ZrRhPdAg in Pmmm was studied in PET-OMat-S (machine-learned potential), where its wavenumber of the lowest-lying optical phonon at the Brillouin zone centre (negative if imaginary) equals 120.5 cm-1.
t-Se (-2% biaxial strain parallel to (10-10)) was studied in LDA, where its calculated lowest direct bandgap equals 1.148 eV. As measured, unstrained Se (P3221) has a smallest direct gap of 1.95 eV (at an unstated temperature).